Computed values

Formula & Space group & Case & Theory & Remark & Result & measured \\
\hline
PbSe (lead selenide) & Cmcm, no. 63 & - & DFT-LDA & doubtful & mean electron mass 0.10 electron masses & PbSe (Fm-3m): electron mass 0.07 m_e (300 K) \\
ZrTi6N7 (zirconium titanium nitride) & C2/m, no. 12 & +1.6% (001) biaxial strain & r2SCAN meta-GGA & - & volume 10.1 Å³ per atom & - \\
Pd2PSb2Cl & P2_1, no. 4 & - & PET-OMat-S (machine-learned potential) & without LO-TO splitting & top optical phonon 295 cm⁻¹ & - \\
SnGe2SiO8 & Immm & - & DFT (PBE) & - & hole mass (harmonic mean over directions) 1.443 m_e & - \\
EuHfO2S & P4/mmm & - & DFT (PBEsol) & - & energy of formation -2.79 eV per atom & - \\
MoAlGe (molybdenum aluminum germanide) & P3_212, no. 153 & +2.4% (0001) biaxial strain & DFT (PBEsol) & - & strain normal to the (0001) plane -1.011 % & - \\
CuF2 & Pbca & -0.5% uniaxial strain along [100] & rVV10 & - & net moment 0.00 μB per atom & - \\
t-ZrO2 & - & [001]–[100] shear strain: +1.5% & DFT (PBE) & without LO-TO splitting & top optical phonon 622 cm⁻¹ & unstrained ZrO2 (tetragonal, P42/nmc): highest zone-centre phonon 648 cm⁻¹ (powder, Raman spectroscopy) \\
InGaSe2 & P3m1 & -0.75% biaxial strain in the (0001) plane & r²SCAN+D3(BJ) & - & volume 26.7 Å³ per atom & - \\
CsCl-type TiRu & - & +3% [001] uniaxial strain, lateral dimensions fixed & DFT (PBE) & - & computed band gap 0.00 eV & unstrained TiRu (B2, Pm-3m): band gap 0 eV (a metal, no gap) \\
CeCuSiH & P-3m1, no. 164 & - & DFT (PBE) & without LO-TO splitting & top optical phonon 1006 cm⁻¹ & - \\
BaSi2 & P6/mmm & -1% uniaxial strain along [1-100] & DFT (PBEsol) & - & lattice constant a 4.081 Å; lattice constant c 5.016 Å; density 4.399 g/cm³; mean distance to the nearest neighbour 2.719 Å; shortest distance from Ba to its first shell of neighbours 3.426 Å; longest distance from Ba to its first shell of neighbours 3.460 Å & unstrained BaSi2 (P6/mmm): a = 4.39, c = 4.83 Å (diffraction); unstrained BaSi2 (orthorhombic BaSi2 type, Pnma): density 3.68 g/cm³ \\
MgSiO3 & C2/m, no. 12 & - & rigid-ion Morse (force field) & - & volume 10.2 Å³ per atom & MgSiO3 (Pbca): volume 10.39 Å³/atom (diffraction) \\
Ni2AsBr & P-6m2, no. 187 & P = 15 GPa & DFT (PBE) & - & volume 14.6 Å³ per atom & - \\
Nb4VC2N3 & P-6m2 & - & PET-MAD-S 1.6 (machine-learned potential) & - & lowest optical phonon at the zone centre (negative if imaginary) 95.37 cm⁻¹ & - \\
NbW & Cmmm & -1.5% uniaxial strain along [010] & PET-OMat-S (machine-learned potential) & - & volume 17.0 Å³ per atom & - \\
Ga3As2Sb & Cm, no. 8 & - & PET-OMAD-S (machine-learned potential) & - & volume 24.6 Å³ per atom & - \\
alpha-Ge3N4 & - & +3.6% [0001] uniaxial strain, lateral dimensions fixed & DFT (PBEsol) & - & mean distance to the nearest neighbour 1.852 Å; shortest distance from Ge to its first shell of neighbours 1.843 Å; longest distance from Ge to its first shell of neighbours 1.880 Å & - \\
Nb4AsP3 & C2, no. 5 & - & PET-OMAD-S (machine-learned potential) & - & volume 16.0 Å³ per atom & - \\
Mo2SSe2Te & P3m1, no. 156 & +1% (0001) biaxial strain & DFT-LDA & - & energy relative to the unstrained cell 2.821 meV/atom; mean in-plane stress, positive in tension 2.214 GPa & - \\
γ-Si3N4 & Fd-3m, no. 227 & +1.2% (001) biaxial strain & HSE06@PBE & - & computed smallest direct gap 4.492 eV & unstrained Si3N4 (Fd-3m): band gap 4.85 eV (powder, soft X-ray emission and absorption) \\
MgZnO2 & R-3m & -1.6% biaxial strain in the (0001) plane & DFT (PBE) & - & energy relative to the unstrained cell 5.814 meV/atom; mean in-plane stress, positive in tension -5.777 GPa & - \\
WSSe & - & sheet & HSE06@PBE & doubtful & ionization potential 5.22 eV & - \\
WSnMo2Te8 & P3m1 & - & rev-vdW-DF2 & - & energy of formation -0.11 eV per atom & - \\